{"formula": "Cu2SiSe3", "sg": "Cc", "xc": "r2SCAN, of the electrons alone, at long wavelengths", "optical anisotropy Δn": 0.213, "refractive index n": 3.200}
{"formula": "tetragonal MgAlHf2N4", "sg": "I-4m2, No. 119", "xc": "PET-OMAD, Reuss's bound at 300 K (on a structure that the potential relaxed and DFT didn't)", "bulk modulus in the Reuss approximation at 300 K computed with a machine-learned force field [GPa]": 242}
{"formula": "monoclinic Na2C2O4", "sg": "P2_1/c, No. 14", "xc": "r2SCAN", "volume [Å3/atom]": 11.6, "observed": "volume 11.71 Å³/atom (140 K, diffraction)"}
{"formula": "KRu2As2", "sg": "I4/mmm", "xc": "PBEsol", "electrical resistivity at 300 K [μΩ cm]": 19.1}
{"formula": "tetragonal ReAlGe", "sg": "P4/nmm, No. 129", "xc": "r2SCAN+rVV10", "E_form [eV atom⁻¹]": -0.24}
{"formula": "orthorhombic CuAsSe", "sg": "Pnma, No. 62", "xc": "r2SCAN", "calculated energy gap [eV]": 0.00}
{"formula": "trigonal TiTaH4", "sg": "P3m1, No. 156", "xc": "r2SCAN", "E_form [eV atom⁻¹]": -0.29}
{"formula": "monoclinic HgTaVO6", "sg": "Cm, No. 8", "xc": "r2SCAN+D4", "net magnetic moment μ [μB/atom]": 0.00}
{"formula": "Hf7Al6", "sg": "R-3m", "xc": "PBEsol", "full-QHA αV/3 at 300 K (PBEsol) [×10⁻⁶ K⁻¹]": 9.1, "proportion of the expansion from γ > 0 modes offset by γ < 0 modes at 300 K in PBEsol [%]": 0.0}
{"formula": "trigonal Po(SeO3)2", "sg": "P-3, No. 147", "xc": "r2SCAN+rVV10", "volume [Å3/atom]": 15.7}
{"formula": "tetragonal Sr4Ti5P2O9", "sg": "P4/mbm, No. 127", "xc": "r2SCAN", "volume [Å3/atom]": 13.7}
{"formula": "tetragonal CuAlBr4", "sg": "P-42c, No. 112", "xc": "rev-vdW-DF2", "calculated energy gap [eV]": 2.13, "observed": "optical gap 4.39 eV (powder, diffuse reflectance onset)"}